DFT results

compound & space group & case & experiment & method & remark & V/N [A^3/atom] \\
\hline
AlBSb2 & R3m & - & - & DFT-LDA & - & 22.8 \\
cubic V7Ni & Im-3m, No. 229 & - & - & PET-OMat-S (machine-learned potential) & - & 13.1 \\
AlSCl & R3m & -0.8% uniaxial strain along [11-20] & - & PET-OMAD-S+D3(BJ) (machine-learned potential) & - & 21.8 \\
rhombohedral CoPd & R-3m, No. 166 & 9 GPa & - & MEAM (force field) & - & 12.8 \\
C10H12N2 & Cc & - & volume = 8.86 Å³/atom (100 K, diffraction) & PET-OMat-S+D3(BJ) (machine-learned potential) & doubtful: it relaxed to a cell whose proportions differ from the given one's by over 8% & 8.5 \\
tetragonal Na2AlH5 & P4/mmm, No. 123 & biaxial ε_∥ = +2.4%, (110) plane & - & SevenNet-0 (machine-learned potential) & - & 12.2 \\
KHCl2 & P21/m & - & - & r2SCAN+rVV10 & - & 24.8 \\
orthorhombic NbAu5 & Cmmm, No. 65 & biaxial ε_∥ = +1%, (001) plane & - & DFT (PBEsol) & - & 17.2 \\
orthorhombic CdMn2O4 & Imma, No. 74 & - & - & r2SCAN meta-GGA & - & 11.8 \\
tetragonal RbKH2I4 & I422, No. 97 & - & - & DFT (PBEsol) & - & 35.0 \\
trigonal In5Ga2ScN8 & P3m1, No. 156 & - & - & DFT (PBEsol) & - & 14.3 \\
cubic Rh7Co & Fm-3m, No. 225 & - & - & PET-OMat-S (machine-learned potential) & not the ground state & 13.7 \\